Computed values

## Hf1 S2 Sn1 Te2 (P3m1)
MS-B86bl results
mean density of states in a window of roughly ±0.2 eV centred on E$_F$: 0.216 states/eV per atom

## Ti2GaN (R-3m), at 20 GPa
PET-OMAD-S (machine-learned potential) results
lowest zone-center optical phonon frequency (negative if imaginary): 165.7 cm-1

## Ba1 S2 (Immm), +3.6% biaxial strain parallel to (010)
r2SCAN results
computed electronic band gap: 1.27 eV
observed: Ba1 S2 (C2/c): band gap 2.72 eV (nanostructure, diffuse reflectance)

## B2 NiMn (Pm$\bar{3}$m), +1.5% uniaxial strain parallel to [001]
r2SCAN results
density: 7.555 g/cc
avg. NN distance r$_{NN}$: 2.532 Å
min. Ni–1NN distance: 2.532 Å
distance from nickel to the furthest atom in its first coordination sphere: 2.532 Å
average strain perpendicular to the loading direction: -0.712 %

## In1 Se2 Ta1 (P$\bar{6}$m2)
HISS results
V/N: 23.5 A^3/atom

## Ba2 La1 Nb1 O6 (I4/m), +1.6% uniaxial strain parallel to [100]
r2SCAN results
lowest zone-center optical phonon frequency (negative if imaginary): -64.44 cm-1

## As1 Ga2 N2 Sb1 (P3m1)
r2SCAN+D3(BJ) results
E$_f$: 0.15 eV per atom

## Li4 Ta5 W1 (Cmmm)
PBEsol results
V/N: 16.9 A^3/atom